Calculated properties

Calculations on UAuGe [P63/mmc] with DFT (r2SCAN) yield a net magnetic moment μ of 0.00 Bohr magnetons per atom.

Calculations on Ca<sub>2</sub>FeIrO<sub>6</sub> [C2/m] with DFT (r2SCAN) yield a formation energy of -2.07 eV per atom.

With DFT (r2SCAN), we obtain for Y<sub>2</sub>RhTl<sub>8</sub> [P4/mmm] a formation energy of -0.24 eV per atom.

With DFT (r2SCAN), we obtain for PdPtCuZn [P4/mmm] a density of 13.14 g cm⁻³, an energy relative to the most stable decomposition products of 3 meV atom⁻¹, a cohesive energy (E<sub>coh</sub>) of 4.20 eV per atom and a DOS(E<sub>F</sub>) of 0.17 per eV per atom.

With DFT (r2SCAN), we obtain for TlGaO<sub>2</sub> [P2<sub>1</sub>2<sub>1</sub>2<sub>1</sub>] an optical dielectric constant calculated with r2SCAN of 5.10.

With DFT (r2SCAN), we obtain for KNaSO4 [P3m1] a cell volume per atom of 13.7 Å^3/atom. Measurements on it find a volume of 13.96 Å³/atom (diffraction).

With hybrid DFT (HSE06), we obtain for Rb<sub>3</sub>CdF<sub>5</sub> [P4/mmm] a theoretical bandgap of 5.83 eV.

With r²SCAN+rVV10, we obtain for AlO(OH) [R3m] (nonmagnetic calculation) a cell volume per atom of 7.8 Å^3/atom. Experiment gives AlO(OH) (Pnma) a volume of 7.37 Å³/atom (diffraction).

With DFT (r2SCAN), we obtain for RbNa5Se3 [P-3m1] a theoretical min. direct gap of 2.44 eV.

With r²SCAN, of the electrons alone, at long wavelengths, we obtain for CuAu<sub>3</sub>S<sub>2</sub> [P-1] a refractive index n of 2.836 and a double refraction of 0.264.

With DFT (r2SCAN), we obtain for GdYCu4 [Imm2] a density of 7.79 g cm⁻³, an energy relative to the most stable decomposition products of 0 meV atom⁻¹, a cohesive energy (E<sub>coh</sub>) of 4.18 eV per atom and a DOS(E<sub>F</sub>) of 0.62 per eV per atom.

Calculations on Ta [Pm-3n] (no spin) with DFT (PBE) yield a cell volume per atom of 18.7 Å^3/atom. When Ta (P-421m) is measured, the volume is 18.41 Å³/atom (diffraction).